| Crystal | Space group | System | Functional | Remark | Result | measured |
|---|---|---|---|---|---|---|
| AlBAs2 | I212121 | -3% uniaxial strain along [001], other dimensions held | r2SCAN meta-GGA | - | hole effective mass m_h* harmonically averaged over directions 0.254 m₀; energy difference ΔE with respect to the unstrained lattice 7.824 meV atom⁻¹; uniaxial stress (tension positive) -4.648 GPa | - |
| SnGeSi2O8 | P1 | +1.5% uniaxial strain along [001] | HSE06@PBE | - | calculated smallest valence-to-conduction band gap at the same k-point 5.351 eV | - |
| Hf3SeS5 | - | freestanding sheet | DFT (PBE) | - | calculated smallest valence-to-conduction band gap at the same k-point 1.732 eV | - |
| Hf2SnS6 | - | freestanding sheet | WC | - | hole effective mass m_h* harmonically averaged over directions 0.401 m₀ | - |
| NbTe2 | - | freestanding sheet | r2SCAN meta-GGA | without LO-TO splitting | maximum zone-center phonon frequency (no LO-TO splitting) 246 cm-1 | - |
| HfV2W3 | Cmmm | - | r2SCAN meta-GGA | - | electronic DOS in a window of about ±0.2 eV centered on the Fermi energy 0.917 states/eV per atom | - |
| wurtzite MgSe | - | - | HSE06@PBE | - | calculated band-gap energy 3.44 eV | MgSe (zinc blende, F-43m): band gap 4.05 eV (300 K) |
| AgP2SbSe6 | C2 | - | r2SCAN+D3(BJ) | - | m_e* 0.66 m₀ | - |
| Zn2SeTe | R3m | uniaxial ε_[0001] = +2%, ε_⊥ = 0 | Stillinger-Weber (force field) | - | lowest ω_opt(Γ) (< 0 if imaginary) 75.76 cm-1 | - |
| In2PSb | P-4m2 | - | DFT (PBE) | without LO-TO splitting | maximum zone-center phonon frequency (no LO-TO splitting) 265 cm-1 | - |
| MnFe2Pt2Ni7 | Pmm2 | - | PET-OMat-S (machine-learned potential) | - | formation energy from the elements -0.15 eV atom⁻¹ | - |
| HfTaNbN3 | P3m1 | - | r2SCAN meta-GGA | - | electronic DOS in a window of about ±0.2 eV centered on the Fermi energy 0.372 states/eV per atom | - |
| HfSiC2 | P3m1 | -1.5% biaxial strain parallel to (11-20), zero out-of-plane strain | DFT (PBE) | - | m_e* 0.54 m₀ | - |
| Fe3Sb | Pm-3m | - | DFT (PBEsol) | - | bulk elastic modulus 130 GPa | - |
| YP | Fm-3m | - | CHGNet 0.3.0 (machine-learned potential) | - | Hill shear modulus 24.29 GPa; aggregate Young's modulus Y (VRH) 66.77 GPa; elastic modulus C11 148.2 GPa; elastic modulus C12 59.07 GPa; elastic modulus C44 15.79 GPa; ν (Hill average) 0.375 | - |
| HfSi2N4 | Pm | - | TPSS | - | calculated smallest valence-to-conduction band gap at the same k-point 2.682 eV | - |
| antifluorite Li2Te | - | +1.5% [001] uniaxial strain | PBEsol+D3(BJ) | - | calculated band-gap energy 2.58 eV | - |
| Li2GaAl3 | Pmmm | - | PET-OMat-S (machine-learned potential) | without LO-TO splitting | maximum zone-center phonon frequency (no LO-TO splitting) 510 cm-1 | - |
| GaB5N5Sb | P3m1 | - | PET-OMat-S (machine-learned potential) | doubtful: it includes the strain energy of another functional's geometry | formation energy from the elements -0.10 eV atom⁻¹ | - |
| SiS2 | P63/mmc | - | DFT-LDA | - | electronic DOS in a window of about ±0.2 eV centered on the Fermi energy 0.163 states/eV per atom | - |
| Fe2O3 | R-3c | -1.5% (0001) biaxial strain | MACE-MPA-0 (machine-learned potential) | - | V/N 10.7 Å³/atom | unstrained Fe2O3 (C2/c): volume 10.07 Å³/atom (293 K, diffraction) |
| Hf2Zr2SnO10 | R-3m | - | r2SCAN meta-GGA | - | calculated band-gap energy 3.40 eV | - |
| KNi2Se2 | I4/mmm | -2% biaxial strain in the (001) plane | DFT (PBEsol) | - | V/N 19.0 Å³/atom | unstrained KNi2Se2 (I4/mmm): volume 20.49 Å³/atom (300 K, diffraction) |
| Y4Sb2Te3 | P-43m | at p = 8 GPa | PET-OMat-S (machine-learned potential) | - | V/N 33.7 Å³/atom | - |
| ZnSiAs2 | P4/mmm | - | r2SCAN meta-GGA | - | electronic DOS in a window of about ±0.2 eV centered on the Fermi energy 0.415 states/eV per atom | - |
| CdMn5Se6 | C2/m | - | DFT (PBE) | not the ground state | electronic DOS in a window of about ±0.4 eV centered on the Fermi energy 0.528 states/eV per atom; spin polarisation in the vicinity of the Fermi level 3.86 %; maximum site-projected spin moment 4.065 Bohr magnetons | - |
| Sr2RuNbO6 | C2/m | +1% [010] uniaxial strain | SevenNet-0 (machine-learned potential) | - | energy difference ΔE with respect to the unstrained lattice 0.558 meV atom⁻¹; uniaxial stress (tension positive) 1.367 GPa | - |
| Hf3Mo3CN5 | P3m1 | - | DFT (PBEsol) | doubtful: it includes the strain energy of another functional's geometry | formation energy from the elements -1.03 eV atom⁻¹ | - |
| GaAs | P63/mmc | - | GFN1-xTB (tight binding) | - | Hill shear modulus 16.79 GPa; aggregate Young's modulus Y (VRH) 46.40 GPa; ΔE relative to the ZB phase 254.7 meV atom⁻¹; ν (Hill average) 0.381; longitudinal sound velocity v_l (polycrystalline) 3.800 km s⁻¹; v_t (polycrystal) 1.665 km s⁻¹ | GaAs (F-43m): shear modulus 46.6 GPa, Young's modulus 118 GPa, longitudinal speed of sound 5.24 km/s, transverse speed of sound 3.35 km/s (single crystal, 300 K, piezoelectrically active shear mode); GaAs (sphalerite, F-43m): Poisson's ratio 0.29 |
| MgSnCd2O4 | C2/m | at 12 GPa | r2SCAN meta-GGA | - | V/N 12.0 Å³/atom | - |
| LiGaMo2O8 | P-1 | - | r2SCAN meta-GGA | - | ε_s 9.6 | - |
| CdP2SnS6 | R-3 | R-3 order with 100% unlike pairs | rev-vdW-DF2 | - | density 3.479 g/cm^3; average nearest-neighbor distance 2.204 Å; lattice parameter a 6.431 Å; length of lattice vector c 38.82 Å | - |